Simulation summary

formula	symmetry	theory	remark	Debye temperature ΘD from the average sound velocity [K]	experiment
NiCu2Sn intermetallic	P4/mmm	r2SCAN meta-GGA	-	336.0	-
BaInGeH	P3m1	GGA-PBEsol	-	273.4	-
lithium yttrium selenide (LiYSe2)	P-3m1	GGA-PBEsol	-	285.9	-
Sn4PbSeTe4	Cm	GGA-PBEsol	-	213.5	Pb0.2Sn0.8Se0.2Te0.8 (alloy, Fm-3m): Debye temperature = 190.5 K (from elastic constants, from measured sound speeds)
cesium platinum hydride (Cs2PtH4)	I4/mmm	GGA-PBEsol	-	122.0	-
barium strontium tin oxide (BaSrSnO4)	Cmcm	GGA-PBEsol	-	401.4	-
MgCd2STe2	I-4m2	DFT-LDA	-	184.2	-
yttrium scandium indium nitride (Y3Sc2In2N7)	R-3m	GGA-PBEsol	-	583.9	-
lithium gold selenide (Li3AuSe2)	R-3c	GGA-PBEsol	-	216.3	-
indium gallium antimonide (In4GaSb5)	Imm2	PET-OMAD-S (machine-learned potential)	-	195.7	-
Hf2MoPd intermetallic	P4/mmm	GGA-PBEsol	-	284.9	-
KCdSbI5Br	P1	GGA-PBEsol	-	93.70	-
Sn3Se4	Pbam	HISS	doubtful: it relaxed to a cell whose proportions differ from the given one's by over 8%	175.5	-
Na2HgSiSSe3	Cm	GGA-PBEsol	-	174.2	-
Al4N3P	Cm	PET-MAD-S 1.6+D3(BJ) (machine-learned potential)	-	804.1	-
MgCd6SeTe6	R3m	GGA-PBEsol	-	166.4	-
Mg2CrSO8	Amm2	DFT-LDA	-	581.7	-
CsRbH4P2	Pm	GGA-PBEsol	-	165.9	-
La2SbSe	P4/mmm	GGA-PBEsol	-	246.2	-
TiRu2RhAl2 intermetallic	Cmmm	HSE06 hybrid DFT	-	540.8	-
RbInSbH	P3m1	GGA-PBEsol	-	187.5	-
yttrium scandium copper silicide (YSc3Cu4Si4)	C2/m	PET-OMat-S (machine-learned potential)	-	470.6	-
barium calcium molybdenum oxide (BaCaMo2O8)	I-4	WC	-	333.0	-
NiPtSn2 intermetallic	P-3m1	GGA-PBEsol	-	273.4	-
TaAl3 intermetallic	P4/mmm	GGA-PBEsol	-	339.9	-
PtPdAl2 intermetallic	Fm-3m	GGA-PBEsol	-	305.3	-
CoCuAl2 intermetallic	Cmme	GGA-PBEsol	-	565.4	-
strontium lithium antimonide (SrLiSb)	P-6m2	optB88-vdW	-	254.4	-
strontium silver oxide (SrAgO2)	Cmmm	GGA-PBEsol	-	334.6	-
V2MoCu	P4/mmm	GGA-PBEsol	-	448.9	-
barium titanium tungsten oxide (BaTiWO6)	P312	HSE06 hybrid DFT	-	353.1	-
Ge3SiO8	Pmmm	r2SCAN meta-GGA	-	842.4	-